Computed values

Ti6ZnSn in P4/mmm, -0.75% biaxial strain in the (001) plane / r²SCAN / a-axis length: 5.736 angstrom / unit-cell edge length c: 4.097 angstrom / volumetric mass density: 5.806 g/cm^3 / mean distance to the closest neighbouring atom: 2.829 angstrom / smallest first-neighbour distance of titanium: 2.796 angstrom / maximum first-shell bond length around titanium: 2.940 angstrom
EuCuSF in #129, uniaxial strain ε = -1% along [001] / PBEsol / max. atomic spin moment m$_{s}$: 6.614 Bohr magnetons / E(ε) − E(0): 0.432 meV/atom / applied uniaxial stress (σ > 0 for tension): -0.764 GPa
Y$_{2}$Pt$_{5}$Si$_{2}$ in #123 / vdW-DF3-opt2 / volume: 17.1 Å^3/atom
Hg$_{2}$Zn$_{2}$SeTe$_{3}$ in #115 / HSE06 / calculated band gap: 0.69 eV
CuBiO$_{2}$ in #11 / HSE06+D3(BJ) / electron effective mass: 0.44 mₑ
CaAg$_{2}$Ge$_{2}$ in #139, (001) biaxial strain, ε = +1.5% / AM05 / density of states N(E) averaged over approximately E$_{F}$ ± 0.2 eV: 0.294 states/eV per atom
Cu$_{2}$O in #74 / PBEsol / volume: 12.5 Å^3/atom; vs lab value: Cu2O (Pn-3m): volume 12.97 Å³/atom (diffraction)
CaPtGa$_{6}$ in #123 / HSE06 / density of states N(E) averaged over approximately E$_{F}$ ± 0.2 eV: 0.224 states/eV per atom
TiCo in #221, uniaxial strain ε = -1.2% along [111] / PBEsol / orbital magnetic moment μ$_{L}$ of the most magnetic species: 0.025 Bohr magnetons / E(ε) − E(0): 1.141 meV/atom / applied uniaxial stress (σ > 0 for tension): -2.213 GPa
Y$_{8}$C$_{2}$BiPb$_{3}$ in #38, (001) biaxial strain, ε = +1.6% / HSE06 / density of states N(E) averaged over approximately E$_{F}$ ± 0.4 eV: 0.377 states/eV per atom
ZrCuSi in #194 / PBEsol / density of states N(E) averaged over approximately E$_{F}$ ± 0.2 eV: 0.413 states/eV per atom / shear modulus (VRH average): 78.13 GPa / E$_{VRH}$: 199.7 GPa / elastic modulus C$_{11}$: 299.4 GPa / elastic modulus C$_{12}$: 83.64 GPa / elastic modulus C$_{13}$: 128.2 GPa
Zr$_{2}$Cu$_{2}$GeSiSb$_{2}$ in #115 / PET-OMat-S (machine-learned potential) / softest optical mode frequency at q = 0 (negative if unstable): 66.73 cm-1